First-principles data

compound, space group, system, method, remark, volume per atom [Å³/atom], experiment
Ge2Ga2Te5, P-3m1, +1.2% biaxial strain in the (0001) plane, rev-vdW-DF2, -, 27.4, -
vanadium carbide, P63/mmc, from an initial WZ structure, LDA, -, 10.1, VC (Fm-3m): volume 9.14 Å³/atom (diffraction)
GaAlN2, P4/mmm, -2% uniaxial strain along [001], LDA, -, 8.5, -
Au2CuInSn4, Pmn21, -, GGA-PBEsol, -, 22.9, -
Ir5Ni3Ge4, Pmm2, P = 4 GPa, SevenNet-0 (machine-learned potential), doubtful: it relaxed to a cell whose proportions differ from the given one's by over 8%, 13.7, -
diruthenium phosphide, P-62m, -, SevenNet-l3i5 (machine-learned potential), -, 13.5, Ru2P (Pnma): volume 13.09 Å³/atom (diffraction)
La2NCl3, Ibam, under biaxial strain of +1% in the (001) plane, GGA-PBE, -, 25.7, -
MgNiTi2O6, R3, +1% biaxial strain in the (0001) plane, GGA-PBEsol, -, 10.1, -
Co2NiSi6, Fmmm, -, GGA-PBE, -, 13.0, -
demicheleite-(I) (bismuth sulfoiodide), -, -, PET-OMAD-S+D3(BJ) (machine-learned potential), -, 27.2, volume 29.62 Å³/atom (diffraction)
lithium indium oxide, P4/mmm, initial space group P4/mmm, MACE-MPA-0 (machine-learned potential), -, 10.6, -
YScIn2N4, P2/m, -0.5% uniaxial strain along [100], MACE-MPA-0 (machine-learned potential), -, 13.0, -
ordered ZnIn0.5Al1.5O4, R-3m, P = 4 GPa, r²SCAN, -, 10.0, -
ordered Sn0.25Ge0.75, P-4m2, under biaxial strain of +1% in the (100) plane, GFN1-xTB (tight binding), -, 26.3, -
Sr2MgOsO6, Fm-3m, -, GGA-PBEsol, -, 12.2, -
cubic elpasolite cesium sodium yttrium fluoride, -, -, r²SCAN, -, 18.4, -
TiMoN2, P-6m2, -, PET-MAD-S 1.6 (machine-learned potential), -, 9.6, -
CaPbZr2O6, Pmm2, -, GGA-PBEsol, -, 14.2, -
Ru, Fm-3m, -, r²SCAN, -, 13.6, Ru (P63/mmc): volume 13.55 Å³/atom (diffraction)
HfTaNb2N4, P3m1, P3m1 order with 10% unlike pairs, PET-OMat-S (machine-learned potential), -, 11.0, -
L10 CoPt, P4/mmm, -, MS2, -, 13.3, volume 13.34 Å³/atom (diffraction)
ordered MgPbSe1.5Te0.5, P3m1, -, r²SCAN, -, 34.2, -
ordered WS0.75Se1.25, P3m1, under biaxial strain of +1.5% in the (0001) plane, GFN1-xTB (tight binding), -, 18.5, -
W2Si3C5, I-4m2, under biaxial strain of -3% in the (001) plane, GGA-PBEsol, -, 11.0, -